According to r²SCAN+U+rVV10, Al2MnCaO6 [P21/c] (remark: the magnetic order is undecided) has a largest atomic moment of 2.61 μB, a magnetisation of 0.00 T and a lead of parallel spins over the best other order of -1 meV per magnetic atom.

At the r²SCAN+rVV10 level, Bi5Sn3Tb [R3m] shows a density of 8.55 g/cm³, an energy above competing phases of 111 meV/atom and a states at Fermi level of 0.44 per eV per atom.

According to DFT-r2SCAN, Ba3RhSe5 [P21] has a magnetic moment of 0.00 μB/atom.

At the DFT-r2SCAN level, the (210) facet of rock-salt CrTe shows a surface energy of 0.52 J/m2.

At the r²SCAN+U+rVV10 level, In4Fe3MnO12 [Pmmn] shows a volume of 11.7 Å³/atom.

At the DFT-r2SCAN level, Y6O10 [C2/m] shows a formation energy of -3.60 eV/atom.

According to r²SCAN+rVV10, TaNbSb2 [C2/m] has an energy above competing phases of 66 meV/atom, a cohesive energy of 5.41 eV/atom and a states at Fermi level of 0.38 per eV per atom.

At the r²SCAN+rVV10 level, Hg3BeS4 [P63mc] shows a magnetic moment of 0.00 μB/atom.

According to DFT-r2SCAN, Pt4Ta3C [R-3m] has a magnetic moment of 0.00 μB/atom.

According to r²SCAN+U, HfMoO4 [C2/m] has a formation energy of -2.92 eV/atom.

At the r²SCAN+rVV10 level, CoCuSe2 [I-42d] shows a magnetic moment of 0.00 μB/atom.

According to DFT-r2SCAN, Ir2BaSi2 [I4/mmm] has a magnetic moment of 0.00 μB/atom.

At the DFT-r2SCAN level, MgIn2Ga [P4/mmm] shows a density of 6.04 g/cm³, an energy above competing phases of 74 meV/atom, a cohesive energy of 2.37 eV/atom and a states at Fermi level of 0.33 per eV per atom.

At the DFT-r2SCAN level, Mn2Mg2GeSi [P4mm] shows a volume of 17.1 Å³/atom.

According to r²SCAN+rVV10, harmonic, B6As [R-3m] has a lowest optical phonon at Γ (negative if imaginary) by r2SCAN of 238 cm⁻¹, a highest phonon at Γ without the LO shift by r2SCAN of 1026 cm⁻¹, a lowest phonon among the waves that double the cell (negative if imaginary) by r2SCAN of 143 cm⁻¹, a most imaginary phonon (negative, or 0 if there is none) by r2SCAN of 0 cm⁻¹, a top of the phonon spectrum by r2SCAN of 1038 cm⁻¹ and a mean phonon frequency by r2SCAN of 653 cm⁻¹.

At the DFT-r2SCAN level, ReWC [P63mc] shows a volume of 12.0 Å³/atom.

At the DFT-r2SCAN level, InPdCoZr [F-43m] shows a formation energy of -0.52 eV/atom.

According to DFT-r2SCAN, ScAlO3 [R-3] has a volume of 10.0 Å³/atom. When ScAlO3 (Pnma) is measured, the volume is 9.30 Å³/atom (283 K, diffraction).

According to DFT-r2SCAN, TlFeLa3 [P63/mmc] has a shear modulus of 16 GPa and a Young's modulus of 43 GPa.

At the DFT-r2SCAN level, TiBaO [P-1] shows a density of 4.23 g/cm³, an energy above competing phases of 97 meV/atom, a cohesive energy of 5.04 eV/atom and a states at Fermi level of 0.37 per eV per atom.

According to DFT-r2SCAN, the (011) surface of Hf3Cr3Si3H2 [Pmmn] has a surface energy of 1.76 J/m2.

According to r²SCAN+rVV10, VRhS3 [P21/c] has a volume of 16.0 Å³/atom.

At the r²SCAN+U level, Mo6CoZn5O24 [P-4m2] shows a formation energy of -1.82 eV/atom.

According to r²SCAN+U, CrAsO4 [I41md] has a volume of 9.6 Å³/atom.